Calculations on kesterite-type Ag2ZnGeS4 (on the lattice of Ag2ZnSiS4) with HSE06 hybrid DFT yield a theoretical smallest direct gap of 2.255 eV. In experiments on unstrained Ag2ZnGeS4 (tetragonal, I-42m), the band gap is 2.5 eV.
With r2SCAN meta-GGA, we obtain for ZrAuIn (space group No. 194) a resistivity from phonons at 300 K (in the basal plane) of 35.56 μΩ cm, a resistivity from phonons at 300 K (along c) of 40.14 μΩ cm, an electron-phonon coupling constant λ of 0.443 and an electrons' mean free path at 300 K of 6.413 nm.
Calculations on KRhTe2 (space group No. 164) with MACE-MPA-0 (machine-learned potential) yield a shear modulus (Hill average) of 17.76 GPa, a Young's modulus (Hill average) of 46.91 GPa, an elastic constant C11 of 72.13 GPa, an elastic constant C12 of 34.13 GPa, an elastic constant C13 of 28.55 GPa and an elastic constant C33 of 66.12 GPa.
Calculations on MgIr2Ga (space group No. 123) (-0.75% biaxial strain in the (100) plane) with DFT (PBEsol) yield a volume of 13.8 Å³ per atom.
With MACE-MPA-0 (machine-learned potential), we obtain for ScHfSnN (space group P63mc) a bulk modulus of 131 GPa.
Calculations on NiAl4Pb (space group P4/mmm) with HSE06 hybrid DFT yield a formation energy of -0.11 eV per atom.
With DFT (PBEsol), we obtain for Zn2Ge (space group No. 225) a theoretical band gap of 0.00 eV.
Calculations on cadmium stannate (space group No. 55) (+2.4% biaxial strain in the (100) plane, other dimensions held) with HSE06 hybrid DFT yield a theoretical smallest direct gap of 1.895 eV, an energy relative to the unstrained cell of 14.04 meV/atom and a mean in-plane stress, positive in tension of 6.853 GPa.
Calculations on IrRhZnAl (space group F-43m) (-2.4% biaxial strain in the (110) plane, other dimensions held) with HSE06 hybrid DFT yield a lowest optical phonon at the zone centre (negative if imaginary) of 199.7 cm⁻¹.
With HSE06 hybrid DFT, we obtain for rhombohedral Ba2BiSbO6 a theoretical band gap of 2.86 eV.
With PET-OMAD-S (machine-learned potential), we obtain for MgLa2GeO6 (space group No. 148) (+2% uniaxial strain along [11-20]) an energy relative to the unstrained cell of 1.731 meV/atom and a uniaxial stress, positive in tension of 2.743 GPa.
Calculations on AgRhO2 (space group No. 194) with r2SCAN meta-GGA yield a density of 7.886 g/cm³, a mean distance to the nearest neighbour of 2.059 Å, a lattice constant a of 3.079 Å and a mean distance from the Ag site to its 2 nearest neighbours of 2.101 Å.
With MACE-MPA-0 (machine-learned potential), we obtain for 1T-palladium diselenide (space group No. 164) a volume of 20.4 Å³ per atom. As measured, PdSe2 (Pbca) has a volume of 21.20 Å³/atom (diffraction).
With DFT (PBEsol), we obtain for Fe3PtB2 (space group No. 42) (remark: without LO-TO splitting) a highest zone-center phonon frequency of 531 cm⁻¹.
Calculations on AgZnVO4 (space group I-4) with SevenNet-0 (machine-learned potential) yield an elastic constant C44 of 15.80 GPa, a Poisson's ratio (Hill average) of 0.391, a longitudinal speed of sound in a polycrystal of 4.120 km/s, a transverse speed of sound in a polycrystal of 1.743 km/s and an elastic Debye temperature of 232.5 K.
Calculations on Ag2CdSiTe4 (space group No. 121) with DFT (PBEsol) yield a shear modulus (Hill average) of 15.03 GPa, a Young's modulus (Hill average) of 40.86 GPa, an elastic constant C11 of 61.29 GPa, an elastic constant C12 of 41.77 GPa and an elastic constant C13 of 42.31 GPa.
Calculations on KScS2 (space group No. 166) with HISS yield a theoretical band gap of 3.32 eV.
Calculations on zinc blende indium phosphide (-2% biaxial strain in the (110) plane) with DFT (PBEsol) yield a lowest optical phonon at the zone centre (negative if imaginary) of 302.7 cm⁻¹.
Calculations on Cd3STeSe (space group No. 8) with HISS yield a theoretical band gap of 1.55 eV.
With r²SCAN+rVV10, we obtain for CdZn2Te3 (space group Cmc21) a formation energy of -0.51 eV per atom.
With HISS, we obtain for V2CrMo2 (space group No. 107) a theoretical band gap of 0.00 eV.
Calculations on roquesite (copper indium sulfide) (-1% biaxial strain in the (100) plane) with r2SCAN meta-GGA yield a lattice constant c of 11.02 Å, a density of 4.778 g/cm³, a mean distance to the nearest neighbour of 2.350 Å, a shortest distance from S to its first shell of neighbours of 2.304 Å, a longest distance from S to its first shell of neighbours of 2.487 Å and a strain normal to the (100) plane of 1.331 %. When unstrained CuInS2 (chalcopyrite, I-42d) is measured, c = 11.12 Å and the density is 4.75 g/cm³.
Calculations on Gd3NiAg2 (space group P4/mmm) with DFT (PBEsol) yield a lowest optical phonon at the zone centre (negative if imaginary) of 42.71 cm⁻¹.
Calculations on BaZnO2 (space group Cmcm) with MACE-MPA-0 (machine-learned potential) yield a volume of 16.2 Å³ per atom. Measurements on BaZnO2 (P3121) find a volume of 16.84 Å³/atom (diffraction).
With r2SCAN meta-GGA, we obtain for ordered Hg0.4Cd0.6S0.8Se0.2 (space group No. 160) (+3% biaxial strain in the (0001) plane, other dimensions held) a mean distance to the nearest neighbour of 2.610 Å, a shortest distance from Hg to its first shell of neighbours of 2.604 Å and a longest distance from Hg to its first shell of neighbours of 2.683 Å.
With MACE-MPA-0 (machine-learned potential), we obtain for CuGe2As3 (space group No. 9) a shear modulus (Hill average) of 19.01 GPa, a Young's modulus (Hill average) of 51.08 GPa, a Poisson's ratio (Hill average) of 0.344, a longitudinal speed of sound in a polycrystal of 3.867 km/s, a transverse speed of sound in a polycrystal of 1.888 km/s and an elastic Debye temperature of 223.7 K.
Calculations on 15R-ZnS (space group R3m) with Stillinger-Weber (force field) yield a volume of 19.7 Å³ per atom. In experiments on ZnS (R3m), the volume is 19.85 Å³/atom (15-layer polytype, diffraction).
With LDA (VWN), we obtain for NaCaBi (space group No. 216) a mean electron effective mass of 0.11 electron masses.
With PET-OMAD-S (machine-learned potential), we obtain for Na2Li2CaP2 (space group No. 166) (remark: without LO-TO splitting) a highest zone-center phonon frequency of 407 cm⁻¹.
Calculations on ordered In0.5Ga0.25Al0.25Sb0.25As0.5P0.25 (space group No. 8) with r²SCAN+D3(BJ) yield a theoretical band gap of 0.39 eV.
With GFN1-xTB (tight binding), we obtain for ε-dititanium nitride (+1.5% uniaxial strain along [110]) a volume of 12.4 Å³ per atom. As measured, unstrained Ti2N (P42/mnm) has a volume of 12.37 Å³/atom (diffraction).
With r2SCAN meta-GGA, we obtain for NaMgSb (space group No. 129) a theoretical band gap of 1.49 eV.